Simulation summary

| formula | space group | case | method | result | measured |
|---|---|---|---|---|---|
| Ir$_{23}$PdTa$_8$ | P4/mmm, No. 123 | - | DFT-r2SCAN | length of lattice vector a 7.810 Å; unit cell dimension c 7.777 Å | - |
| RuRh2Co2Al5 | Cm | - | DFT-r2SCAN | length of lattice vector a 12.40 Å; lattice parameter b 4.128 Å; unit cell dimension c 5.063 Å; density 7.452 g/cm^3; ⟨d$_{NN}$⟩ 2.486 Å; conventional unit-cell parameter β 105.7 ° | - |
| B$_4$Ba$_2$Pd$_5$ | C2/m, No. 12 | sulfur-on-boron substitution (9-fold site), 1 of 12 replaced | DFT-r2SCAN | length of lattice vector a 10.33 Å; lattice parameter b 5.605 Å; unit cell dimension c 7.772 Å; mean distance between the dopant and its 2 nearest neighbours 2.182 Å; per-atom volume change ΔV/V$_0$ 1.695 % | - |
| magnesium dicarbide (MgC$_2$) | P4$_2$/mnm, No. 136 | cadmium-on-magnesium substitution, 1 of 16 replaced | DFT-HSE06 | length of lattice vector a 3.931 Å; unit cell dimension c 4.999 Å; mean distance between the dopant and its 2 nearest neighbours 2.172 Å; per-atom volume change ΔV/V$_0$ 1.206 % | - |
| theta-tantalum(III) nitride | - | cadmium-on-tantalum substitution, 1 of 18 replaced | DFT-r2SCAN | length of lattice vector a 2.952 Å; unit cell dimension c 2.881 Å; mean distance between the dopant and its 6 nearest neighbours 2.374 Å; per-atom volume change ΔV/V$_0$ 0.970 % | - |
| Zr5Ge3N | P63/mcm | - | DFT-r2SCAN | length of lattice vector a 7.996 Å; unit cell dimension c 5.660 Å | - |
| Au4Ag7Sb | C2/m | - | DFT-r2SCAN | length of lattice vector a 9.291 Å; lattice parameter b 4.167 Å; unit cell dimension c 11.87 Å; density 12.77 g/cm^3; ⟨d$_{NN}$⟩ 2.889 Å; conventional unit-cell parameter β 109.6 ° | - |
| AlB2-type tantalum diboride | P6/mmm, No. 191 | - | DFT-r2SCAN | length of lattice vector a 3.089 Å; unit cell dimension c 3.309 Å | a = 3.098, c = 3.227 Å |